crystal, space group, system, experiment, method, remark, volume [Å³ per atom]
tetragonal Au5HCl4, I4/mmm, 3 GPa, -, rVV10, -, 21.9
CuAu-ordered Ga0.5Al0.5N, -, -, -, DFT (PBEsol), -, 10.9
orthorhombic intermetallic Pt5Al3, Pbam, +1.2% equibiaxial strain in (001), -, DFT (PBEsol), -, 14.5
Al3GaAs4, P3m1, -, -, DFT (PBEsol), -, 22.8
monoclinic TeCrO6, Pm, -, -, PBE+D3(BJ), -, 14.3
monoclinic barium scandium nickel fluoride BaScNiF7, C2/c, -, -, PBE+U, -, 14.4
monoclinic ruthenium nickel silicide RuNiSi2, P21, +0.8% equibiaxial strain in (100), -, PET-OMat-S (machine-learned potential), -, 12.4
InBP2, R3m, -, -, LAK, -, 18.9
MnP-type nickel monosilicide, -, +0.8% equibiaxial strain in (001), unstrained NiSi (Pnma): volume 12.10 Å³/atom (diffraction), DFT (PBEsol), -, 11.9
orthorhombic rubidium tin oxide Rb2SnO2, P212121, -, volume 24.10 Å³/atom (diffraction), r2SCAN meta-GGA, -, 24.4
cubic cupric chloride, Fm-3m, -, CuCl2 (C2/m): volume 21.92 Å³/atom (diffraction), DFT-LDA, -, 17.9
cubic CuSrLaTeO6, F-43m, -, -, DFT (PBE), -, 13.3
Al2BN3, P63mc, -, -, SevenNet-l3i5 (machine-learned potential), -, 9.1
hexagonal ZrSiC2, P63mc, -2.4% equibiaxial strain in (0001), -, DFT (PBEsol), -, 12.6
monoclinic tungsten titanium oxide WTi3O8, C2/m, +2.25% equibiaxial strain in (010), -, DFT (PBE), -, 11.3
hexagonal manganese(II) sulfide, P63/mmc, -, MnS (F-43m): volume 21.95 Å³/atom (diffraction), DFT (PBE), not the ground state, 16.3
PdNiSi2, Pmc21, +1% biaxial strain in the (100) plane, -, DFT (PBEsol), -, 13.3
monoclinic titanium palladium nickel silicide Ti3Pd4NiSi8, Pm, uniaxially strained by -1% along [100], -, DFT (PBE), -, 14.6
orthorhombic rubidium manganese telluride Rb2MnTe2, Ibam, 2 GPa, Rb2MnTe2 (Ibam) at ambient pressure: volume 39.08 Å³/atom (diffraction), DFT (PBEsol), -, 35.1
trigonal scandium indium aluminum nitride ScInAl2N4, P3m1, -2.25% equibiaxial strain in (11-20), -, PET-MAD-S 1.6 (machine-learned potential), -, 12.3
TaAs, I41md, -0.5% biaxial strain in the (001) plane, -, DFT (PBEsol), -, 17.0
rhombohedral ordered NbS1.5Se0.5, R3m, -, -, GFN1-xTB (tight binding), -, 16.2
tetragonal cadmium manganese telluride CdMnTe2, P4/mmm, -, -, DFT (PBEsol), not the ground state, 25.3
triclinic Ag2Cr5Ge4O14, P1, -, -, PBE+U, -, 14.4
rhombohedral Ga4NPSb2, R3m, 1 GPa, -, r2SCAN meta-GGA, -, 21.8
trigonal lanthanum lutetium oxide, P-3m1, 1.5 GPa, -, MACE-MPA-0+D3(BJ) (machine-learned potential), -, 14.0
rhombohedral ordered Ge0.5Sn0.5C, R3m, -, -, DFT (PBE), -, 14.8
Sc5YN6, P2/m, -, -, RPBE, -, 12.3
trigonal aluminium arsenate, P3121, -, volume 13.66 Å³/atom (diffraction), SevenNet-0+D3(BJ) (machine-learned potential), -, 13.6
monoclinic aluminum indium phosphide AlIn5P6, Cm, -, -, SevenNet-l3i5 (machine-learned potential), -, 25.5
monoclinic Ge4C, C2/m, -, -, DFT (PBE), -, 18.7
monoclinic titanium niobium tantalum oxide TiNb2TaO8, Pm, +2.4% equibiaxial strain in (010), -, DFT (PBE), -, 12.1